Crystal	Space group	Case	Method	Volume [Å³ per atom]	lab value
Mo2S3	P21/m, #11	+1.2% biaxial strain in the (100) plane	PBE	17	unstrained Mo2S3 (P21/m): volume = 16.48 Å³/atom (diffraction)
HfMo2C2Si	P3m1, #156	-	MACE-MPA-0 (machine-learned potential)	13	-
CdHg2ZnS4	Amm2	+3% biaxial strain in the (100) plane	PBEsol	24	-
ordered Zr0.5Ti0.5O2	Cmmm, #65	-2.4% biaxial strain in the (100) plane	SevenNet-0+D3(BJ) (machine-learned potential)	11	-
beta-MoGe2	I4/mmm	+0.5% biaxial strain in the (001) plane	PET-OMat-S (machine-learned potential)	16	unstrained MoGe2 (Pnma): volume = 15.65 Å³/atom (diffraction)
hexagonal BN	-	-	rev-vdW-DF2	9	volume = 9.04 Å³/atom (diffraction)
MgZn3Sb2S	P4/mmm, #123	-	r²SCAN	24	-
CuTlO2	P63/mmc	-	PET-MAD-S 1.6 (machine-learned potential)	15	-
FeNbO4	Cmmm, #65	-	PBEsol	11	FeNbO4 (P2/c): volume = 10.82 Å³/atom (diffraction)
LaLuSc2O6	Pm, #6	-	SevenNet-0+D3(BJ) (machine-learned potential)	13	-
ordered Ga0.75Al0.25P	Cm, #8	-	r2SCAN+D3(BJ)	20	-
Zr2Ta3C2N3	I4mm, #107	-	MACE-MPA-0 (machine-learned potential)	12	-